PBEsol predicts that Ga3PAs2 (Imm2) has a V/N of 21.8 A^3/atom.
r2SCAN predicts that GaAlO3 (R32) has a V/N of 9.1 A^3/atom.
r2SCAN gives KNa2BN2 (I4/mmm) a V/N of 15.1 A^3/atom.
Measurements on Li2AuTl (F-43m) find a volume of 17.56 Å³/atom (diffraction). PW91 gives Li2AuTl (F-43m) a V/N of 18.5 A^3/atom.